DFT results

- MnZnTe2 in Cm: DFT-PBEsol net moment 0.00 μB per atom
- cubic ordered Si$_{0.5}$Sn$_{0.5}$ in #221: LDA (VWN) (remark: doubtful: it includes the strain energy of another functional's geometry) energy relative to the R-3m structure 180.4 meV/atom
- tetragonal YInAlN$_{3}$ in #107: DFT (LDA) volume 11.8 Å³ per atom
- Ta3W2C5 in I4/mmm, -1.6% biaxial strain in the (001) plane: DFT-PBE density of states within about 0.2 eV of the Fermi level 0.323 states/eV per atom, energy relative to the unstrained cell 15.68 meV/atom, mean in-plane stress, positive in tension -14.90 GPa
- SrNi2Ag3 in P6/mmm: MACE-MPA-0 (machine-learned potential) elastic constant C44 35.44 GPa, Poisson's ratio (Hill average) 0.305, longitudinal speed of sound in a polycrystal 3.762 km/s, transverse speed of sound in a polycrystal 1.993 km/s, elastic Debye temperature 246.8 K
- RuNi2Cu2 in C2/m, -1.5% biaxial strain in the (100) plane: DFT-PBEsol longest distance from Ni to its first shell of neighbours 2.594 Å, strain normal to the (100) plane 1.874 %
- orthorhombic LaNiIn$_{2}$ in #65, +1.5% shear, axes [001] and [100]: PET-OMat-S (machine-learned potential) energy relative to the unstrained cell 0.464 meV/atom, shear stress 0.398 GPa
- trigonal Ti$_{2}$SiCN$_{2}$ in #156: optB88-vdW energy of formation -1.25 eV per atom
- tetragonal InPS$_{4}$ in #82, -1% isotropic strain within the (001) plane: DFT (LDA) energy relative to the unstrained cell 0.429 meV/atom, mean in-plane stress, positive in tension -0.224 GPa
- monoclinic ordered ZrW$_{0.5}$Mo$_{0.5}$N$_{2}$ in #8, +1% isotropic strain within the (001) plane: DFT (LDA) density of states within about 0.2 eV of the Fermi level 0.310 states/eV per atom
- Ga2TeSe in P-6m2: r2SCAN+D3(BJ) bulk modulus 28 GPa
- α-plumbous oxide: DFT (LDA) hole mass (harmonic mean over directions) 3.253 m_e
- tetragonal Sb$_{2}$TaMoO$_{8}$ in #82: DFT-PBE (remark: doubtful) net moment 0.08 μB per atom
- trigonal YAlN$_{2}$ in #156: PET-OMat-S+D3(BJ) (machine-learned potential) bulk modulus 133 GPa
- tetragonal ordered PdGe$_{0.5}$Si$_{0.5}$ in #99: DFT-PBEsol mean Fermi velocity 7.401 10⁵ m/s
- LuFe6Ge3Si3 in P-6m2: MS2 density of states within about 0.4 eV of the Fermi level 0.519 states/eV per atom, spin polarisation near the Fermi level -28.68 %, largest spin moment on one atom 1.424 μB
- cubic ordered Ba$_{0.5}$Ca$_{0.5}$ZrO$_{3}$ in #225: DFT-PBEsol (remark: doubtful) hole mass (harmonic mean over directions) 1.239 m_e
- orthorhombic ordered GeS$_{0.5}$Se$_{0.5}$ in #31: GW (G0W0 from PBE) calculated band gap 1.07 eV [experimental value: GeS0.5Se0.5 (alloy, Pnma): band gap 1.38 eV (polarised absorption and photoreflectance)]
- HfSn3O8 in Pmmm, +4.5% biaxial strain in the (010) plane, other dimensions held: DFT-PBE calculated smallest direct gap 0.175 eV
- hexagonal ZrCuPb in #194, +2.4% isotropic strain within the (0001) plane: DFT-PBE calculated band gap 0.00 eV
- orthorhombic lead metastannate in #38, -3% [001] uniaxial strain: DFT-r2SCAN calculated band gap 1.70 eV [experimental value: unstrained PbSnO3 (Fd-3m): band gap 2.8 eV (powder, UV-vis diffuse reflectance)]
- rhombohedral BAl$_{3}$AsSb$_{3}$ in #160: DFT-PBE energy of formation 0.02 eV per atom
- TaMoO4 in P21/c, +1.12% shear strain between [001] and [010]: DFT-PBE mean distance to the nearest neighbour 2.027 Å, shortest distance from Mo to its first shell of neighbours 2.087 Å, longest distance from Mo to its first shell of neighbours 2.161 Å
- tetragonal LaAgGa$_{3}$ in #119: PET-MAD-S 1.6 (machine-learned potential) (remark: without LO-TO splitting) top optical phonon 215 cm⁻¹